| crystal | symmetry | system | theory | remark | highest zone-center phonon frequency [cm-1] | measured |
|---|---|---|---|---|---|---|
| Bi$_{2}$OTe$_{2}$ | C2/m, #12 | - | r2SCAN+D3(BJ) | without LO-TO splitting | 519 | - |
| 3R-NbS2 | R3m | - | r2SCAN+D3(BJ) | without LO-TO splitting | 393 | highest zone-centre phonon = 450 cm⁻¹ (3-layer polytype, Raman spectroscopy) |
| wurtzite BP | - | under biaxial strain of +1.5% in the (11$\bar{2}$0) plane | WC | without LO-TO splitting | 807 | unstrained BP (zinc blende, F-43m): highest zone-centre phonon = 794 cm⁻¹ (300 K, Raman scattering) |
| RuO$_{4}$ | C2/c, #15 | pressurized to 6 GPa | rev-vdW-DF2 | without LO-TO splitting | 966 | - |
| ThCaLi$_{2}$Te$_{4}$ | P2/m, #10 | - | DFT-PBEsol | without LO-TO splitting | 238 | - |
| NbCr2C2 | R-3m | -0.75% uniaxial strain along [1-100] | DFT (r2SCAN) | without LO-TO splitting | 613 | - |
| CdNa$_{2}$I$_{4}$ | I$\bar{4}$2m, #121 | - | PET-OMat-S (machine-learned potential) | without LO-TO splitting | 145 | - |
| RhLi$_{3}$O$_{4}$ | Cmmm, #65 | - | DFT-PBEsol | not the ground state; without LO-TO splitting | 646 | - |
| Al$_{2}$Ga$_{2}$N$_{3}$P | Cmm2, #35 | - | DFT (LDA) | without LO-TO splitting | 609 | - |
| ZnO | - | +4.5% shear, axes [1$\bar{1}$00] and [11$\bar{2}$0] | BLYP | without LO-TO splitting | 514 | unstrained ZnO (P63mc): highest zone-centre phonon = 551.7 cm⁻¹ (single crystal, 10 K, inelastic neutron scattering) |
| In$_{2}$CuSrGe | I4mm, #107 | lattice fixed to that of SrAuIn$_{2}$Ge | hybrid DFT (HSE06) | without LO-TO splitting | 188 | - |
| ZrMgSb | P4/nmm, #129 | - | hybrid DFT (HSE06) | without LO-TO splitting | 259 | - |
| RhNiMo$_{2}$ | Pmm2, #25 | - | DFT-PBEsol | without LO-TO splitting | 245 | - |
| Pb2GeSi7 | R3m | - | PET-OMAD-S (machine-learned potential) | without LO-TO splitting | 458 | - |
| Bi$_{2}$Ti$_{4}$Sb$_{5}$As | Amm2, #38 | under biaxial strain of +1.2% in the (010) plane | PET-OMat-S (machine-learned potential) | without LO-TO splitting | 243 | - |
| GdPt5Al2 | I4/mmm | - | DFT-PBEsol | without LO-TO splitting | 351 | - |
| KCu3SSe | P3m1 | - | DFT-PBEsol | without LO-TO splitting | 414 | - |
| Ir3Ga2Al | P4/mmm | +1.5% biaxial strain in the (001) plane, other dimensions held | DFT (r2SCAN) | without LO-TO splitting | 353 | - |
| VInO$_{4}$ | Pnc2, #30 | - | DFT (r2SCAN) | without LO-TO splitting | 884 | VInO4 (Cmcm): highest zone-centre phonon = 918 cm⁻¹ (Raman) |
| LiTlCl2 | Cmcm | -1.5% biaxial strain in the (010) plane | DFT (r2SCAN) | without LO-TO splitting | 382 | - |
| CdPbBr$_{2}$I$_{2}$ | C2/m, #12 | +3.38% shear, axes [010] and [001] | PET-OMat-S+D3(BJ) (machine-learned potential) | without LO-TO splitting | 134 | - |
| rock-salt TiN | Fm-3m | +1% biaxial strain in the (111) plane | DFT (LDA) | without LO-TO splitting | 542 | - |
| Si$_{3}$GeSn$_{2}$ | P3m1, #156 | - | MACE-MPA-0 (machine-learned potential) | without LO-TO splitting | 378 | - |
| HgMgS$_{2}$ | R3m, #160 | pressurized to 1 GPa | DFT (r2SCAN) | without LO-TO splitting | 341 | - |